{"formula": "Sr2HfSnO6", "sg": "C2/m, monoclinic", "case": "Pb_Sn, 1 in every 4 substituted", "xc": "DFT-PBEsol", "a [Å]": 9.963, "cell length b [Å]": 5.761, "c-axis lattice parameter [Å]": 5.791, "mean dopant-site bond length (CN = 6) [Å]": 2.140, "volume change per atom [%]": 1.246}
{"formula": "ordered Sn0.25Ge0.75", "sg": "P3m1, trigonal", "xc": "DFT-PBEsol", "a [Å]": 4.154, "c-axis lattice parameter [Å]": 6.874, "crystal density [g/cm3]": 5.442, "average nearest-neighbor distance ⟨dNN⟩ [Å]": 2.511, "minimum pair distance r_min (H atoms omitted) [Å]": 2.468}
{"formula": "TiN", "sg": "P6_3/mmc, hexagonal", "case": "C_N, 1 in every 18 substituted", "xc": "DFT-PBEsol", "a [Å]": 2.918, "c-axis lattice parameter [Å]": 5.067, "mean dopant-site bond length (CN = 6) [Å]": 2.105, "volume change per atom [%]": 0.413}
{"formula": "ordered Ge0.25Si0.75O2", "sg": "P2/m, monoclinic", "case": "N_O (site 3 of 4), 1 in every 32 substituted", "xc": "DFT-PBE", "a [Å]": 4.300, "cell length b [Å]": 2.749, "c-axis lattice parameter [Å]": 8.618, "mean dopant-site bond length (CN = 3) [Å]": 1.827, "volume change per atom [%]": 0.429}
{"formula": "ordered Hf0.5Zr0.5SeTe", "sg": "P2/m, monoclinic", "case": "Sb_Te, 25% Sb-doped", "xc": "PBE+D3(BJ)", "a [Å]": 6.358, "cell length b [Å]": 3.709, "c-axis lattice parameter [Å]": 6.585, "mean dopant-site bond length (CN = 3) [Å]": 2.901, "volume change per atom [%]": -2.274}
{"formula": "LiPtF6", "sg": "R-3", "case": "Sb substituting for Pt, 1 in 4", "xc": "DFT-PBE", "a [Å]": 5.223, "c-axis lattice parameter [Å]": 13.73, "mean dopant-site bond length (CN = 6) [Å]": 1.919, "volume change per atom [%]": 2.139}
{"formula": "GdNbO4", "sg": "C2/c, monoclinic", "xc": "DFT-PBE", "a [Å]": 7.226, "cell length b [Å]": 11.23, "c-axis lattice parameter [Å]": 5.171, "β angle of the conventional unit cell [degrees]": 132.0, "measured": "b = 11.09 Å (diffraction, on the paper's own axes)"}
{"formula": "HfTi2N3", "sg": "I4/mmm, tetragonal", "xc": "DFT-PBEsol", "a [Å]": 3.058, "c-axis lattice parameter [Å]": 12.98, "crystal density [g/cm3]": 8.649, "average nearest-neighbor distance ⟨dNN⟩ [Å]": 2.089, "shortest nearest-neighbor distance [Å]": 2.053}